Formula	Space group	observed	Theory	Remark	Formation energy per atom [eV per atom]
NiSO4 (nickel sulphate)	#63	formation enthalpy -891 kJ/mol, or -1.54 eV/atom	r2SCAN	-	-1.41
α-lithium ferrophosphate	-	formation enthalpy -1616 kJ/mol (triphylite, 298 K)	PBEsol	-	-1.97
FeB-type LaSi	Pnma	formation enthalpy -130 kJ/mol, or -0.65 eV/atom (298 K)	vdW-DF2	-	-0.57
corundum-type Co4Nb2O9	-	-	r2SCANh	-	-2.13
α-tricadmium diphosphide	#137	formation enthalpy -113 kJ/mol (298 K)	MS2	-	0.01
berthierite (FeSb2S4)	-	formation enthalpy -256.2 kJ/mol (298.15 K, critical compilation of equilibrium and calorimetric data)	MS2	-	-0.34
K2Si2O5 (dipotassium disilicate)	#9	formation enthalpy -2508.7 kJ/mol (monoclinic, 298 K)	optB86b-vdW	-	-2.65
rhombohedral caesium germanium chloride	-	-	LAK	-	-1.61
half-Heusler titanium nickel stannide	-	-	r2SCAN+D3	-	-0.59
alpha-P4S3	Pnma	formation enthalpy -37 kcal/mol (298 K)	vdW-DF2	-	-0.16
δ-aluminum oxide hydroxide	#31	AlO(OH) (boehmite, Cmcm): formation enthalpy -986.8 kJ/mol (298 K)	PBE0	-	-2.37
MnIrSn	F-43m	-	SCAN	-	-0.31
CoS2	Pa-3	formation enthalpy -153.1 kJ/mol, or -0.5289 eV/atom (298 K)	r2SCAN	-	-0.46
UO2	Fm-3m	formation enthalpy -1084 kJ/mol, or -3.7467 eV/atom (uraninite, cubic, 298 K)	revPBE+D3	-	-3.10
Ag2WO4 (silver tungsten oxide)	#34	Ag2WO4 (phase not stated): formation enthalpy -221.2 kcal/mol (298 K)	PET-OMATPES (a learned potential that was trained on r2SCAN), at its own relaxed structure and not DFT's	in space group Pnnm	-1.37
Ba2CuTeO6	#12	-	LDA	-	-2.09